Calculated properties

Crystal, Space group, Case, experiment, Theory, Remark, Result
orthorhombic iron disulfide, -, +1.2% uniaxial strain along [010], unstrained FeS2 (Pnnm): volume 13.61 Å³/atom (diffraction), TPSS, -, cell volume per atom 14 Å³/atom
zinc diarsenide, I4122, -, "ZnAs2 (P21/c): formation enthalpy -41.8 kJ/mol (single crystal, 298.15 K)", PET-OMat-S (machine-learned potential), -, formation energy -0.1 eV per atom
Na2MnSiSe4, P-4, -, -, HSE12, -, computed electronic band gap 3.3 eV
L12 Mn3Ge, -, +0.8% biaxial strain in the (111) plane, -, GAM, -, cell volume per atom 15 Å³/atom
InCdRbCl6, P312, -, -, HSE06 hybrid DFT, -, computed direct band gap 5.115 eV
PtCoRuNb, Pmmm, -, -, r2SCAN meta-GGA, -, D(E) averaged from about 0.2 eV below to about 0.2 eV above E_F 0.574 states/eV per atom; average Fermi velocity 4.347 10⁵ m/s
Bi2SnTi6, P-62m, -, -, r2SCAN meta-GGA, -, stiffness matrix element C44 42.29 GPa; Poisson's ratio (Voigt–Reuss–Hill average) 0.372; v_L (polycrystal) 4.414 km s⁻¹; transverse sound velocity v_t of the polycrystalline aggregate 1.992 km s⁻¹; Debye characteristic temperature from elastic data 247.1 K
Ti, Fm-3m, -, Ti (P63/mmc): bulk modulus 105 GPa, DFT-LDA, -, B_0 124 GPa
BiFe2SbO8, Immm, -, -, DFT (PBEsol), -, cell volume per atom 11 Å³/atom
PtCo3Ge4, C2/m, -, -, HSE06 hybrid DFT, -, cell volume per atom 14 Å³/atom
PdO2F2, P-1, at 2 GPa, -, evGW0@PBEsol, -, computed direct band gap 2.790 eV
Ta4V3, R-3, on the lattice of V3Mo4, -, r2SCAN meta-GGA, -, average distance from each atom to its closest neighbor 2.625 Å; mean distance between the tantalum site and the 8 closest atoms 2.668 Å
MnPd, P4/mmm, +3% biaxial strain in the (001) plane, -, DFT-LDA, not the ground state, computed electronic band gap 0.0 eV
CdZnHfMg, I4/mmm, -, -, SG4, -, D(E) averaged from about 0.4 eV below to about 0.4 eV above E_F 0.398 states/eV per atom
SnKSb, P63mc, -, -, r2SCAN meta-GGA, -, directional harmonic mean hole mass ⟨1/m_h*⟩⁻¹ 0.294 m_0
Bi2CaHg2Na2, R-3m, -, -, PET-MAD-S 1.6 (machine-learned potential), without LO-TO splitting, highest optical phonon frequency at Γ 155 1/cm
triclinic CuWO4, P-1, -, -, SCAN, -, D(E) averaged from about 0.4 eV below to about 0.4 eV above E_F 0.348 states/eV per atom
Ni2GeS4, Fd-3m, +3% biaxial strain in the (001) plane, -, DFT (PBEsol), -, cell volume per atom 17 Å³/atom
rhombohedral bismuth ferrite, -, -2% biaxial strain in the (11-20) plane, "BiFeO3 (perovskite): saturation moment per atom 0.01 μB (in a saturating field, 5 K, weak ferromagnetism of canted antiferromagnet, epitaxial film, SQUID magnetometry)", HISS, -, total magnetic moment per atom 0.0 μB per atom
Ni2CoTa, P4/mmm, -, -, SevenNet-l3i5 (machine-learned potential), -, B_0 245 GPa
CdCs2SbH, P21/m, -, -, TASK, -, lowest photon energy hν with α ≥ 10 μm⁻¹ 2.751 eV; optical reflectance for 589 nm light 16.72 %; index of refraction n for 589 nm light 2.384; k (589 nm) 0.000; index of refraction n for 193 nm light 1.308; k (193 nm) 1.154
Co8HfMg3, P3m1, -, -, MACE-MPA-0 (machine-learned potential), -, B_0 137 GPa
Sc5HfLi4, P4/mmm, -, -, DFT (PBEsol), -, stiffness matrix element C33 35.09 GPa; stiffness matrix element C44 33.60 GPa; Poisson's ratio (Voigt–Reuss–Hill average) 0.300; v_L (polycrystal) 4.228 km s⁻¹; transverse sound velocity v_t of the polycrystalline aggregate 2.258 km s⁻¹; Debye characteristic temperature from elastic data 272.6 K
AuAgRh2Ba4N2, P4/mmm, P4/mmm order with 0% unlike pairs, -, HSE06 hybrid DFT, doubtful: it includes the strain energy of another functional's geometry, energy relative to the ordered I4/mmm structure -1.560 meV atom⁻¹